| Formula | Symmetry | System | Theory | V/N [Å^3/atom] | expt. |
|---|---|---|---|---|---|
| potassium fluorosilicate | Fm$\bar{3}$m, cubic | -0.5% biaxial strain in the (111) plane | PET-MAD-S 1.6+D3(BJ) (machine-learned potential) | 14 | unstrained K2SiF6 (Fm-3m): volume 14.95 Å³/atom (298 K, diffraction) |
| orthorhombic lanthanum scandate | - | - | DFT-PBEsol | 13 | volume 13.31 Å³/atom (diffraction) |
| ordered ScIn$_{0.5}$Al$_{0.5}$O$_3$ | R3, rhombohedral | - | DFT (LDA) | 11 | - |
| ordered CdS$_{0.5}$Se$_{0.5}$ | P4/mmm, tetragonal | at 2 GPa | PET-OMat-S (machine-learned potential) | 22 | - |
| ordered Sn$_{0.25}$Ge$_{0.625}$Si$_{0.125}$ | P3m1, trigonal | - | MACE-MPA-0 (machine-learned potential) | 26 | - |
| Sn5S3Se7 | P3m1 | -1.5% biaxial strain in the (0001) plane | SevenNet-0+D3(BJ) (machine-learned potential) | 24 | - |
| α-quartz silicon dioxide | - | - | BKS (force field) | 13 | volume 12.54 Å³/atom (diffraction) |
| Ge3Si3N8 | Pm | -0.5% uniaxial strain along [100] | PET-OMat-S (machine-learned potential) | 12 | - |
| Sn$_4$NbSc | F222, orthorhombic | +1% biaxial strain in the (010) plane | revPBE | 23 | - |
| lithium indium selenide | R$\bar{3}$m, rhombohedral | - | DFT-PBEsol | 21 | - |
| In$_3$Na$_3$P$_2$ | Pmmm, orthorhombic | - | DFT-PBEsol | 30 | - |
| Ni$_2$PtCo$_2$ | R3m, rhombohedral | -1.2% biaxial strain in the (0001) plane | EAM (force field) | 12 | - |
| La2MnSnO6 | C2/m | -2% uniaxial strain along [100] | DFT-PBEsol | 13 | - |
| ordered CdSe$_{0.5}$Te$_{0.5}$ | R3m, rhombohedral | -2.4% biaxial strain in the (0001) plane | DFT-PBE | 32 | - |
| Ta2W3Nb | Cmm2 | - | optB88-vdW | 17 | - |
| VTiN$_2$ | Pmm2, orthorhombic | +2% biaxial strain in the (010) plane | PET-MAD-S 1.6 (machine-learned potential) | 9 | - |
| γ''-iron mononitride | - | +1.5% biaxial strain in the (001) plane | DFT-r2SCAN | 9 | unstrained FeN (F-43m): volume 9.99 Å³/atom (diffraction) |
| w-boron nitride | P6$_3$mc, hexagonal | - | PET-OMAD-S (machine-learned potential) | 6 | BN (F-43m): volume 5.91 Å³/atom (diffraction) |
| NbSnO4 | Cmmm | at 3 GPa | AM05 | 12 | - |
| tin(IV) sulfide | Fd$\bar{3}$m, cubic | - | PET-OMat-S (machine-learned potential) | 24 | - |
| CSn$_3$O$_8$ | R3m, rhombohedral | - | SevenNet-l3i5+D3(BJ) (machine-learned potential) | 23 | - |
| Pt$_2$ZrLi | Fm$\bar{3}$m, cubic | at 6 GPa | SCAN | 15 | - |
| WReTe$_4$ | P$\bar{6}$m2, hexagonal | - | rev-vdW-DF2 | 26 | - |
| CuYOS | Pmm2, orthorhombic | - | MACE-MPA-0 (machine-learned potential) | 17 | - |